Calculated properties

GeSb2Se2Te2 (R-3m) (+3% biaxial strain in the (0001) plane) was studied in r²SCAN, where its a-axis length equals 4.279 angstrom, its c-axis length equals 37.12 angstrom, its density ρ equals 6.173 g/cm^3, its mean distance to the closest neighbouring atom equals 2.940 angstrom, its d_min(Ge–first shell) equals 2.857 angstrom and its maximum first-shell Ge–neighbour separation r_max equals 2.857 angstrom.

orthorhombic ZnGeN2 (Pna2_1) (-1.5% biaxial strain in the (001) plane) was studied in GGA-PBEsol, where its a-axis length equals 5.362 angstrom, its cell length b equals 6.313 angstrom, its c-axis length equals 5.227 angstrom, its density ρ equals 6.232 g/cm^3, its mean distance to the closest neighbouring atom equals 1.885 angstrom and its d_min(Ge–first shell) equals 1.846 angstrom. As measured, ZnGeN2 (Pna21) has a = 5.454, b = 6.441, c = 5.194 Å (diffraction, on the paper's own axes).

rhombohedral Sb (R-3m) (+0.5% uniaxial strain along [11-20]) was studied in GGA-PBEsol, where its a-axis length equals 4.311 angstrom, its c-axis length equals 11.00 angstrom, its density ρ equals 6.831 g/cm^3, its mean distance to the closest neighbouring atom equals 2.917 angstrom, its d_min(Sb–first shell) equals 2.917 angstrom and its maximum first-shell Sb–neighbour separation r_max equals 3.289 angstrom. Experimentally, unstrained Sb (hexagonal, R-3m) has a density of 6.684 g/cm³ (298 K). Experimentally, unstrained Sb (rhombohedral, R-3m) has a = 4.307, c = 11.273 Å (hexagonal axes).

YScAl2O6 (P2_1/c) (at 2.5 GPa) was studied in GGA-PBEsol, where its a-axis length equals 5.162 angstrom, its cell length b equals 5.180 angstrom, its c-axis length equals 9.664 angstrom, its density ρ equals 4.239 g/cm^3, its mean distance to the closest neighbouring atom equals 1.840 angstrom and its d_min(O–first shell) equals 1.752 angstrom.